PET-OMAD-S (machine-learned potential) gives Ga5Te3S2 [I4/mmm] a volume of 22.0 A^3/atom. SevenNet-l3i5 (machine-learned potential) gives Cd4STe3 [Pmm2] a volume of 33.6 A^3/atom. SevenNet-l3i5 (machine-learned potential) predicts that ZnHfO3 [R3c] (-2% biaxial strain in the (11-20) plane) has a volume of 11.6 A^3/atom. GGA-PBEsol predicts that GeSi2O6 [C2] has a volume of 13.0 A^3/atom. SevenNet-0 (machine-learned potential) predicts that Ca2H3AsO6 [P-62m] has a volume of 11.3 A^3/atom. SevenNet-0 (machine-learned potential) gives CdAlGaS4 (cadmium aluminum gallium sulfide) [P2] a volume of 23.5 A^3/atom. GFN1-xTB (tight binding) predicts that Al5P3As2 [I-4m2] has a volume of 21.5 A^3/atom. LDA predicts that Ge2Sb2Te5 [Cm] has a volume of 29.9 A^3/atom. SevenNet-0 (machine-learned potential) gives NiGe2 (nickel germanide) [Cmce] (-2% (001) biaxial strain) a volume of 15.1 A^3/atom. PET-MAD-S 1.6 (machine-learned potential) predicts that TaVNb2O10 (tantalum vanadium niobium oxide) [Cm] (pressure: 5 GPa) has a volume of 12.6 A^3/atom. PET-OMat-S (machine-learned potential) gives the Fe-Pt-Ni compound Fe2PtNi [Cmmm] (uniaxially strained by -3% along [001]) a volume of 12.5 A^3/atom. PET-OMAD-S (machine-learned potential) predicts that MgIr2O4 (magnesium iridium oxide) [Fd-3m] (+3% (001) biaxial strain) has a volume of 11.7 A^3/atom. Experiment gives ZnAg (Pm-3m) a volume of 15.72 Å³/atom (diffraction). GGA-PBEsol predicts that beta′-ZnAg [Pm-3m] has a volume of 15.0 A^3/atom. r²SCAN+D3(BJ) gives TaMo2ReS8 (tantalum molybdenum rhenium sulfide) [Pmm2] a volume of 17.9 A^3/atom. MACE-MPA-0 (machine-learned potential) gives BaSnZr2O6 (barium tin zirconium oxide) [I-42m] a volume of 14.8 A^3/atom. Measurements on TiSrO3 (Pm-3m) find a volume of 11.85 Å³/atom (diffraction). GGA-PBEsol predicts that cubic TiSrO3 has a volume of 11.8 A^3/atom.